First-principles data

With MEAM (force field), we obtain for MnFe3 in No. 166 ((11-20) in-plane biaxial strain of +0.5%) a volume of 11.9 Å³/atom.
With MACE-MPA-0+D3(BJ) (machine-learned potential), we obtain for RbBa4Sb3O in No. 140 a formation energy of -1.36 eV/atom.
Calculations on V4Ni4PbSi3 in No. 215 with PBE yield a density of 6.840 g/cm³, a mean distance to the nearest neighbour of 2.379 Å, a lattice constant a of 5.617 Å and a mean distance from the Pb site to its 10 nearest neighbours of 2.725 Å.
With PBEsol, we obtain for Cd2SeTe in No. 160 a volume of 31.2 Å³/atom.
With PBEsol, we obtain for β-quartz SiO2 ((0001) in-plane biaxial strain of -0.8%) (remark: without LO-TO splitting) a highest zone-center phonon frequency of 1188 cm-1. As measured, unstrained SiO2 (P42/mnm) has a highest zone-centre phonon of 966.2 cm⁻¹ (Raman).
With vdW-DF-C09, we obtain for CdCl2-type NiCl2 in No. 166 (remark: doubtful) a mean electron effective mass of 1.47 m_e.
Calculations on AlMoCo4 in No. 216 with PBEsol yield a density of 8.606 g/cm³, a mean distance to the nearest neighbour of 2.428 Å, a lattice constant a of 6.517 Å and a mean distance from the Al site to its 16 nearest neighbours of 2.731 Å.
With rev-vdW-DF2, we obtain for GeBiSbTe4 in No. 160 (remark: doubtful) a density of states within about 0.2 eV of the Fermi level of 0.171 states/eV per atom.
With optB88-vdW, we obtain for InTaAs2Cl2 in No. 6 ((001) in-plane biaxial strain of +0.8%) a volume of 27.2 Å³/atom.
Calculations on SrBiO2Br in No. 63 with PBEsol yield a shear modulus (Hill average) of 21.77 GPa, a Young's modulus (Hill average) of 55.79 GPa, a Poisson's ratio (Hill average) of 0.281, a longitudinal speed of sound in a polycrystal of 3.299 km/s and a transverse speed of sound in a polycrystal of 1.820 km/s.
Calculations on TlInN2 in No. 8 (+4.5% shear deformation between [001] and [010]) with PET-OMAD-S (machine-learned potential) yield an energy relative to the unstrained cell of 4.314 meV/atom and a shear stress of 1.887 GPa.
With PW91, we obtain for Tl3SbTe3 in No. 160 (+4.5% shear deformation between [1-100] and [0001]) a hole mass (harmonic mean over directions) of 0.417 m_e.